DFT results

| Compound | Case | measured | Functional | Ionization potential [eV] |
|---|---|---|---|---|
| (10-10)-oriented wurtzite ZnO surface | slab thickness = 11.4 Å | ionisation energy 7.82 eV ((10-10) face) | GGA-PBE | 5.83 |